Task: estimate the HSE06 result for ZnCrTiS4 (space group #74).
Answer: calculated smallest valence-to-conduction band separation at the same k-point 1.72 eV

Task: estimate the r²SCAN result for LaTa2O5N (space group Pc).
Answer: calculated smallest valence-to-conduction band separation at the same k-point 2.93 eV and calculated electronic band gap Eg with SOC included 2.71 eV

Task: estimate the HSE06 result for NaBaNdGe3O9 (space group #19) (remark: 4f levels left out).
Answer: calculated smallest valence-to-conduction band separation at the same k-point 5.41 eV

Task: estimate the HSE06 result for Cd2VCl6 (space group R-3).
Answer: calculated smallest valence-to-conduction band separation at the same k-point 3.15 eV

Task: estimate the HSE06 result for CsAu2F7 (space group #15).
Answer: calculated smallest valence-to-conduction band separation at the same k-point 4.05 eV, calculated electronic band gap Eg with SOC included 3.91 eV and calculated smallest direct gap including spin–orbit coupling (SOC) 3.94 eV

Task: estimate the r²SCAN result for Y3(SeO3)4F (space group #173).
Answer: calculated smallest valence-to-conduction band separation at the same k-point 5.24 eV

Q: What does HSE06 give for Y2O2(CN2) (yttrium oxycyanamide) (space group #164)?
A: The calculated smallest valence-to-conduction band separation at the same k-point is 5.20 eV and the calculated electronic band gap Eg with SOC included is 5.20 eV.

Q: What does HSE06 give for NaCl-type magnesium selenide?
A: The calculated smallest valence-to-conduction band separation at the same k-point is 3.52 eV, the calculated electronic band gap Eg with SOC included is 2.51 eV and the calculated smallest direct gap including spin–orbit coupling (SOC) is 3.37 eV.
Experimentally, MgSe (zinc blende, F-43m) has a band gap of 4.05 eV (300 K).

Task: estimate the HSE06 result for Li2LaTbO2Se2 (space group #99) (remark: 4f levels left out).
Answer: calculated smallest valence-to-conduction band separation at the same k-point 3.49 eV

Q: What does r2SCAN+rVV10 give for Se (selenium) (space group #9)?
A: The calculated smallest valence-to-conduction band separation at the same k-point is 0.98 eV.
In the lab, Se (P3221) shows a smallest direct gap of 1.95 eV (at an unstated temperature).

Q: What does HSE06 give for C36H22F10 (space group #2)?
A: The calculated smallest valence-to-conduction band separation at the same k-point is 2.00 eV and the calculated electronic band gap Eg with SOC included is 2.00 eV.

Q: What does HSE06 give for TlYBr4 (space group #12)?
A: The calculated smallest valence-to-conduction band separation at the same k-point is 3.66 eV, the calculated electronic band gap Eg with SOC included is 3.50 eV and the calculated smallest direct gap including spin–orbit coupling (SOC) is 3.60 eV.